Benchmark for BaUO2(PO4)F (P21/c)

### Volume
| source | value | notes |
|---|---|---|
| r2SCAN | 15.14 Å³/atom | calculated |
| expt. | 14.86 Å³/atom | 193 K, diffraction |